Cu2MnSiSSe3 (space group #8) by DFT-PBEsol → average volume per atom 20.3 Å³ per atom
Mo5Ru3Ni2 (space group #8), 2.5 GPa by r²SCAN+rVV10 → average volume per atom 13.8 Å³ per atom
BaSrSeTe (space group R3m) by DFT-r2SCAN → average volume per atom 37.2 Å³ per atom
BaGa6 (space group Cmcm) by HSEsol → average volume per atom 21.4 Å³ per atom
α-PbO2, 8 GPa by DFT-r2SCAN → average volume per atom 12.9 Å³ per atom; vs expt.: PbO2 (Pbcn) at ambient pressure: volume = 13.49 Å³/atom (diffraction)
V3GeN (space group Cmcm), +2.4% biaxial strain in the (001) plane by DFT-PBEsol → average volume per atom 11.9 Å³ per atom
MgB2Se4 (space group #87) by B3LYP → average volume per atom 22.2 Å³ per atom
Pt2Pd3Si4 (space group #156), 10 GPa by PBEsol+SOC → average volume per atom 14.9 Å³ per atom
Rb2TiWN4 (space group #82), -1% equibiaxial strain in (001) by DFT-r2SCAN → average volume per atom 18.4 Å³ per atom
Zr2ZnAl (space group #47) by DFT-HSE06 → average volume per atom 18.9 Å³ per atom
Fe9CoPt2 (space group C2/m), +1.5% biaxial strain in the (001) plane by SevenNet-l3i5 (machine-learned potential) → average volume per atom 12.9 Å³ per atom
YOs2GeP (space group #107) by DFT-HSE06 → average volume per atom 16.6 Å³ per atom
MoCo4Pt (space group F-43m) by DFT-r2SCAN (remark: doubtful) → average volume per atom 12.3 Å³ per atom
C10H8Br2Cl2N2Pd (space group #2), 2 GPa by PET-MAD-S 1.6+D3(BJ) (machine-learned potential) → average volume per atom 11.9 Å³ per atom; vs expt.: C10H8Br2Cl2N2Pd (P-1) at ambient pressure: volume = 14.00 Å³/atom (150 K, diffraction)
W4PtGaS8 (space group #216) by DFT-HSE06 → average volume per atom 18.0 Å³ per atom
GaPbBi2 (space group #225) by DFT (LDA) → average volume per atom 27.0 Å³ per atom
CuNCO (space group #8) by r²SCAN+rVV10 → average volume per atom 12.5 Å³ per atom
Pt2NiZn (space group #47), moments aligned ferromagnetically by DFT-PBEsol → average volume per atom 13.4 Å³ per atom
IrRu3 (space group #221) by DFT (LDA) → average volume per atom 13.2 Å³ per atom
Hg3Zn5S6Te2 (space group P3m1), -0.5% uniaxial strain along [0001] by revPBE0 → average volume per atom 24.7 Å³ per atom
ScTaS4 (space group #10), +2.4% equibiaxial strain in (100) by rVV10 → average volume per atom 22.2 Å³ per atom
HfZrSnTe6 (space group #156) by rev-vdW-DF2 → average volume per atom 30.9 Å³ per atom
NiCu4 (space group #84), 4 GPa by DFT-PBEsol → average volume per atom 10.9 Å³ per atom
Zr4AuAsO2 (space group #187) by DFT-PBEsol → average volume per atom 15.8 Å³ per atom
dhcp Pd by DFT (LDA) → average volume per atom 14.2 Å³ per atom; vs expt.: Pd (Fm-3m): volume = 14.75 Å³/atom (diffraction)
NaN3 (space group #12) by TM → average volume per atom 13.4 Å³ per atom
Nb3Mo13 (space group #38) by DFT-r2SCAN → average volume per atom 16.0 Å³ per atom
La4GeAsSe2 (space group P2/m) by SevenNet-0 (machine-learned potential) → average volume per atom 29.6 Å³ per atom
Li2ZnSn (space group #216) by DFT-HSE06 → average volume per atom 16.9 Å³ per atom; vs expt.: Li2ZnSn (Fm-3m): volume = 18.38 Å³/atom (diffraction)
Mg5Sc3 (space group I4/mmm) by DFT-PBEsol → average volume per atom 22.4 Å³ per atom
Cu9In2Ge (space group #123), +2% equibiaxial strain in (110) by DFT-HSE06 → average volume per atom 14.1 Å³ per atom
PdGeS (space group #29), -0.75% equibiaxial strain in (010) by DFT-r2SCAN → average volume per atom 17.1 Å³ per atom